DFT results

HSE06 + SOC gives BaIrIn4 (space group Pmma) a S (undoped, 300 K) of 5 μV/K, a S (undoped, 600 K) of 10 μV/K and a S (undoped, 900 K) of 13 μV/K. r2SCAN+rVV10 gives Ga3 In1 Se4 (space group P6_3mc, no. 186) a phonon cut-off frequency ν_max of 303 1/cm, a centroid of the phonon DOS of 154 1/cm, a TD derived from the average phonon frequency of 295 K, a max. phononic bandgap width of 19 1/cm, a zero-point energy (ZPE) of 28.6 meV atom⁻¹ and a heat capacity per unit mass at constant volume and 298 K of 0.295 J/g·K. r2SCAN+rVV10 predicts that beta-hafnium nitride bromide (evaluated at temperature T = 300 K) has a lattice thermal conductivity (kL) of 14 W/mK, a lattice contribution to thermal conductivity in the isotopically pure limit of 14 W/mK, a lattice thermal conductivity at a crystallite size of 100 nm of 9.2 W/mK, a phonon thermal diffusivity of 7.5 mm²/s, a CV of 1.87 MJ/(m³ K) and a heat-capacity-weighted mean anharmonic linewidth relative to frequency (%) of 0.60. r2SCAN+rVV10 gives BiInTe2 (space group R3m) an average phonon frequency of the Bi atoms of 64 1/cm, an average phonon frequency of the In atoms of 56 1/cm and an average phonon frequency of the Te atoms of 82 1/cm. DFT (r2SCAN) gives LiBa2ReN4 (space group P21/m) (at 300 K) a κph ∥ a of 2.4 W/mK, a lattice thermal conductivity along the b axis of 4.3 W/mK and a κph ∥ c of 2.2 W/mK. r2SCAN + SOC gives holes in YBiO3 (space group Pnma) a thermopower at 300 K for a doping level of 1e+18 cm⁻³ of 551 μV/K, a thermopower at 300 K for a doping level of 1e+19 cm⁻³ of 354 μV/K, a thermopower at 300 K for a doping level of 1e+20 cm⁻³ of 171 μV/K and a thermopower at 300 K for a doping level of 1e+21 cm⁻³ of 55 μV/K. r2SCAN + SOC gives CB electrons in O4 Pd3 Sr1 (space group Pm-3n, no. 223) (remark: The undoped crystal's own electrons and holes change the coefficient by 10 μV/K or more up to 10²⁰ per cm³ at 300 K, up to 10²¹ at 600 K and up to 10²¹ at 900 K, and the second set's often at heavier doping and lower temperature too. Those values, of which some even have their sign reversed, hang on the overlap, and on giving electrons and holes the same relaxation time. r2SCAN can close a real gap) a thermopower at 600 K for a doping level of 1e+18 cm⁻³ of 17 μV/K, a thermopower at 600 K for a doping level of 1e+19 cm⁻³ of 16 μV/K, a thermopower at 600 K for a doping level of 1e+20 cm⁻³ of 4 μV/K and a thermopower at 600 K for a doping level of 1e+21 cm⁻³ of -57 μV/K. r2SCAN+rVV10 and r2SCAN gives H1 I1 O4 Zn1 (space group Cc, no. 9) a Fröhlich polaron constant α of conduction electrons of 5.01, a conduction-band polaron binding energy of 203 meV, a Fröhlich α (holes) of 5.50 and an effective longitudinal optical phonon frequency of 37 meV. r2SCAN+U gives garnet-type Sr3Cr2Ge3O12 (evaluated at temperature T = 600 K) a frequency below which phonons contribute 50% of κL in 100 nm grains of 71 1/cm and a frequency below which phonons contribute 90% of κL in 100 nm grains of 190 1/cm. r2SCAN+rVV10 gives CsSeCN (space group Pnma) a root-mean-square displacement of Cs along one axis at 0 K of 0.052 Å, a root-mean-square displacement of C along one axis at 0 K of 0.071 Å, a root-mean-square displacement of N along one axis at 0 K of 0.084 Å and a root-mean-square displacement of Se along one axis at 0 K of 0.060 Å. DFT (r2SCAN) gives Ca1 Li1 Sb1 (space group Pnma, no. 62) a mean on-site force constant Φii of Li of 42 N/m, a mean on-site force constant Φii of Ca of 60 N/m and a mean on-site force constant Φii of Sb of 81 N/m. r2SCAN+rVV10 gives NH4Al(BH4)4 (space group Fddd) a mean on-site force constant Φii of N of 1036 N/m, a mean on-site force constant Φii of H of 168 N/m, a mean on-site force constant Φii of Al of 235 N/m and a mean on-site force constant Φii of B of 510 N/m. r2SCAN+rVV10 and r2SCAN gives As1 Se2 Te1 (space group P1, no. 1) a highest e31,f under substrate clamping of 0.16 C/m² and a maximum piezoelectric energy-harvesting figure of merit (FOM) of 0.3 GPa. r2SCAN + SOC gives p-type conduction in Se1 Te2 Zn3 (space group Cc, no. 9) a thermopower at 300 K for a doping level of 1e+18 cm⁻³ of 452 μV/K, a thermopower at 300 K for a doping level of 1e+19 cm⁻³ of 265 μV/K, a thermopower at 300 K for a doping level of 1e+20 cm⁻³ of 113 μV/K and a thermopower at 300 K for a doping level of 1e+21 cm⁻³ of 34 μV/K. DFT (r2SCAN) gives 2H-CuAlO2 (space group P63/mmc) (at 600 K) a third-order anharmonic force in classically sampled thermal configurations as a percent of the harmonic force of 20, a 4ph percentage of the scattering rate of heat-carrying modes of 12 and a tunnelling contribution as a percentage of thermal conductivity of 2. DFT (r2SCAN) predicts that Ag1 As1 O6 Se1 (space group P312, no. 149) (evaluated at temperature T = 300 K) has a frequency at 50% cumulative lattice thermal conductivity of 172 1/cm and a frequency at 90% cumulative lattice thermal conductivity of 383 1/cm. HSE06 + SOC predicts that CB electrons in Ca1 Cs1 N3 O6 (space group R3, no. 146) (remark: The electrons are so heavy that they may hop rather than move in bands, which the calculation assumes) has a peak τ-scaled power factor σS²/τ at 300 K of 11 ×10¹⁰ W/(m K² s), a peak τ-scaled power factor σS²/τ at 600 K of 12 ×10¹⁰ W/(m K² s) and a peak τ-scaled power factor σS²/τ at 900 K of 10 ×10¹⁰ W/(m K² s). r2SCAN+rVV10 gives CrGeTe3 (space group R-3) (remark: without LO-TO splitting) a highest optical phonon frequency at Γ of 294 1/cm. Measurements on CrGeTe3 (R-3) find a highest zone-centre phonon of 297.4 cm⁻¹ (layered rhombohedral R-3, single crystal, 8 K, polarized Raman). PBEsol + SOC gives P1 Sn1 Sr1 (space group P4/nmm, no. 129) an electrical resistivity along the a axis at 300 K of 26 μΩ-cm and a c-axis resistivity at 300 K of 120 μΩ-cm. r2SCAN + SOC gives electrons in Cu2SnO3 (space group Imm2) (remark: The undoped crystal's own electrons and holes change the coefficient by 10 μV/K or more up to 10²¹ per cm³ at 300 K, up to 10²¹ at 600 K and up to 10²¹ at 900 K, and the second set's often at heavier doping and lower temperature too. Those values hang on the overlap, and on giving electrons and holes the same relaxation time. r2SCAN can close a real gap. HSE06 gives these bands no gap) a thermopower at 300 K for a doping level of 1e+18 cm⁻³ of -14 μV/K, a thermopower at 300 K for a doping level of 1e+19 cm⁻³ of -14 μV/K, a thermopower at 300 K for a doping level of 1e+20 cm⁻³ of -20 μV/K and a thermopower at 300 K for a doping level of 1e+21 cm⁻³ of -53 μV/K. DFT (r2SCAN) predicts that Ni2 P4 Zr9 (space group P4/mbm, no. 127) has a ΔHf of -1.1 eV/atom. r2SCAN+rVV10 predicts that HgCd2SeS2 (space group Cmc21) has a computed lowest direct bandgap of 0.81 eV and a computed band gap with SOC of 0.78 eV. HSE06 + SOC gives CB electrons in beta-tellurium dioxide (space group Pbca, no. 61) a thermopower at 600 K for a doping level of 1e+18 cm⁻³ of -638 μV/K, a thermopower at 600 K for a doping level of 1e+19 cm⁻³ of -441 μV/K, a thermopower at 600 K for a doping level of 1e+20 cm⁻³ of -251 μV/K and a thermopower at 600 K for a doping level of 1e+21 cm⁻³ of -94 μV/K. DFT (r2SCAN) predicts that Cd1 F6 Pt1 (space group R-3, no. 148) (evaluated at temperature T = 300 K) has a κph ∥ a of 2.5 W/mK, a lattice thermal conductivity along the b axis of 2.5 W/mK and a κph ∥ c of 3.7 W/mK.